Q: What does GGA-PBEsol give for the (010) surface of monoclinic ZrLi2O3 (No. 15) (13.6 Å film)?
A: The computed direct band gap is 2.873 eV.
In the lab, bulk ZrLi2O3 (C2/c) shows a smallest direct gap of 5.5 eV (powder, UV-vis diffuse reflectance).

Q: What does GGA-PBE give for the (010) surface of NiPtGeSi (No. 26) (17.9 Å film)?
A: The mean nearest-neighbour (NN) spacing is 2.376 angstrom, the vertical distance between the film's topmost and bottommost nuclei is 16.58 angstrom and the minimum interatomic distance is 2.321 angstrom.

Task: estimate the non-SCC DFTB+LJ (tight binding) result for a sheet of BN (P-6m2) (1 layer).
Answer: reciprocal of the direction-averaged inverse hole effective mass 0.651 mₑ

Task: estimate the SevenNet-l3i5 (machine-learned potential) result for CoNi3O6 (R3).
Answer: polycrystalline shear modulus in the Voigt-Reuss-Hill approximation 49.98 GPa, E_Hill 137.4 GPa, frequency of the highest optical mode at Γ in the computed cell 525.1 cm^-1, E_mix (ref. Ni2O3 and Co2O3, both R-3c) -58.85 meV/atom, Poisson's ratio νH in the Hill approximation 0.375 and polycrystalline longitudinal sound velocity 6.514 km s⁻¹

Task: estimate the MACE-MPA-0 (machine-learned potential) result for the (100) surface of Cu2MoTi (No. 31) (8.8 Å film).
Answer: γ_surf 1.7 J m⁻²

Task: estimate the GGA-PBEsol result for the Hf_Nb defect in AlNbTiC (No. 164) (1 in 8).
Answer: density of states within about 0.4 eV of the Fermi energy 0.346 states/eV per atom

Task: estimate the GGA-PBE result for TiHfO4 (No. 88).
Answer: computed energy band gap 3.3 eV
Experimentally, TiHfO4 (orthorhombic, Pbcn) has an optical gap of 3.42 eV (film, annealed, indirect allowed transition, XPS Hf:Ti 0.38:0.62, optical absorption).

Task: estimate the DFT-LDA result for the (010) surface of Li2CrO3 (Cc) (8.4 Å film) (remark: doubtful: it includes the strain energy of another functional's geometry).
Answer: γ_surf 1.6 J m⁻²